Calculated properties

Compound & Space group & Case & expt. & Functional & Remark & Result \\
\hline
M-yttrium tantalate & #15 & - & b = 10.922 Å (powder X-ray diffraction, on the paper's own axes) & DFT-r2SCAN & - & unit cell dimension a 6.989 Å; unit-cell parameter b 10.97 Å; unit-cell edge length c 5.059 Å \\
MoCaSr2N4 & #31 & - & - & DFT-HSE06 & - & unit cell dimension a 7.652 Å; unit-cell parameter b 6.840 Å; unit-cell edge length c 5.608 Å \\
NiCoCa4O6 & #12 & - & - & CHGNet 0.3.0 (machine-learned potential) & - & transverse elastic wave velocity in the polycrystal 3.123 km/s; θ_D from the mean sound velocity 444.8 K \\
cobalt monogermanide (CoGe) & #62 & (001) surface plane, film thickness 6.0 Å & - & HISS & doubtful: it includes the strain energy of another functional's geometry & surface formation energy 2.09 J m-2 \\
MgHgSe2 & I-42d & (110) surface, 10.6 Å film & - & DFT-r2SCAN & - & EA 4.27 eV \\
NbAuAl & I4mm & (110) surface, 8.4 Å film & - & DFT-PBEsol & - & surface formation energy 1.70 J m-2 \\
indium bismuthide (InBi) & #187 & (11-20) surface plane, film thickness 8.6 Å & - & AM05 & - & work function φ 3.93 eV \\
In3MgSr & #119 & (100) surface plane, film thickness 4.7 Å & - & DFT-PBEsol & - & calculated band gap E_g 0.00 eV \\
Sn2Ni2ScLa & #164 & - & - & GAM & - & enthalpy of formation -0.50 eV atom⁻¹ \\
CuPS & Pnma & (010) surface, 3.5 Å film & - & DFT-HSE06 & - & EA 3.81 eV \\
AgUCsSe3 & #63 & (110) surface plane, film thickness 12.1 Å & - & DFT (LDA) & - & D(E) averaged from about 0.2 eV below to about 0.2 eV above E_F 1.516 states/eV per atom; near-E_F spin polarization 100 %; largest local magnetic moment (spin contribution) 1.952 μB \\
HgRbCsF6 & #156 & neutral native F interstitial, 27 atoms per supercell, pure elements as reference & - & DFT-PBEsol & doubtful: the cells may differ in a second way, such as a distortion that only some of them made, so their differences needn't come from the stated change & energy of formation 0.17 eV \\
silicon diselenide (SiSe2) & #72 & Sn dopant on a Si site, 25% Sn-doped & undoped SiSe2 (phase not stated): band gap 2.4 eV & HISS+SOC & - & calculated largest energy gap near the Fermi level 2.972 eV; calculated E_gap (HOMO-LUMO) 2.972 eV \\
Cu3Ag5 & #25 & - & - & DFT (LDA) & - & D(E) averaged from about 0.4 eV below to about 0.4 eV above E_F 0.273 states/eV per atom \\
Ag4YMg6 & #187 & Li dopant on a Mg site (4-fold site), substituted fraction x = 1/18 & - & GAM & doubtful: it includes the strain energy of another functional's geometry & substitution energy 0.08 eV \\
RuTa & #65 & (010) surface plane, film thickness 10.1 Å & - & v2-sregTM & - & D(E) averaged from about 0.2 eV below to about 0.2 eV above E_F 0.853 states/eV per atom \\
Y4AsSe3 & #221 & neutral native Y interstitial, 32-atom simulation cell & - & DFT-HSE06 & - & D(E) averaged from about 0.4 eV below to about 0.4 eV above E_F 0.387 states/eV per atom \\
Ta3As & #1 & neutral interstitial C, 32-atom simulation cell & - & mTASK & - & D(E) averaged from about 0.4 eV below to about 0.4 eV above E_F 0.461 states/eV per atom \\
magnesium titanate perovskite & #62 & - & MgTiO3 (geikelite, R-3): formation enthalpy -1572.8 kJ/mol (298.15 K) & DFT-PBEsol & - & enthalpy of formation -2.97 eV atom⁻¹ \\
In2Co & #70 & - & a = 5.282, b = 9.402, c = 17.846 Å (diffraction, on the paper's own axes), density 8.68 g/cm³ (CuMg2 type) & DFT-PBEsol & - & unit cell dimension a 5.154 Å; unit-cell parameter b 9.354 Å; unit-cell edge length c 17.58 Å; calculated density 9.046 g cm⁻³; average distance from each atom to its closest neighbor 2.648 Å; shortest interatomic distance 2.638 Å \\
Al5TaTi4 & #123 & In dopant on an Al site (site 2 of 3), substituted fraction x = 1/20 & - & DFT-r2SCAN & - & substitution energy 0.74 eV \\
PtTeCl2 & - & neutral Te-on-Pt antisite in a sheet, 32-atom simulation cell & - & DFT-HSE06 & - & EA 4.69 eV \\
BeZn3Se3S & R3m & - & - & DFT-r2SCAN & - & hole eff. mass (directional harmonic avg.) 0.374 m_0; shear modulus (VRH average) 36.34 GPa; E_Hill 93.26 GPa; energy of mixing ΔE_mix (reference states: BeZn3Se4 and BeZn3S4, both in space group P-43m) 7.880 meV atom⁻¹; ν (Hill average) 0.283; aggregate compressional wave velocity V_P 4.998 km/s \\
BiAlMg2O6 & #146 & neutral Mg monovacancy (site 2 of 2), 40-atom simulation cell & - & DFT-HSE06 & - & calculated largest energy gap near the Fermi level 1.511 eV; calculated E_gap (HOMO-LUMO) 0.185 eV; total magnetic moment per cell 2 μB; largest local magnetic moment (spin contribution) 0.429 μB \\
NbTi2Sb & #123 & (110) surface plane, film thickness 4.9 Å & - & DFT-r2SCAN & - & average distance from each atom to its closest neighbor 2.692 Å; slab thickness between the outermost nuclei 3.365 Å; shortest interatomic distance 2.598 Å \\
Al5Cu2Co2Ir & #12 & (010) surface plane, film thickness 8.0 Å & - & DFT-HSE06 & - & work function φ 4.66 eV \\
Lu2Ge2O7 & C2/m & - & - & rSCAN & - & m_e* 0.41 m_0 \\
AgCuAsO4 & I-4 & - & - & DFT-r2SCAN & - & largest local magnetic moment (spin contribution) 0.660 μB \\
Ni6PdPt2 & #136 & - & - & PBEsol+SOC & - & D(E) averaged from about 0.4 eV below to about 0.4 eV above E_F 1.494 states/eV per atom; largest local magnetic moment (spin contribution) 0.692 μB; maximum absolute m_orb over all atomic sites 0.118 μB \\
CsRbLi2Br4 & Amm2 & Se substituting for Br (site 2 of 3), 1 in 16 & - & HISS & - & calculated largest energy gap near the Fermi level 2.734 eV; calculated E_gap (HOMO-LUMO) 2.384 eV; total magnetic moment per cell 1 μB; largest local magnetic moment (spin contribution) 0.628 μB \\
Mg2NbIn & P4/mmm & neutral In vacancy, 32-atom cell & - & AM05 & - & D(E) averaged from about 0.4 eV below to about 0.4 eV above E_F 0.491 states/eV per atom \\
GaPdNb & #107 & (110) surface plane, film thickness 6.1 Å & - & DFT-r2SCAN & - & surface formation energy 1.83 J m-2 \\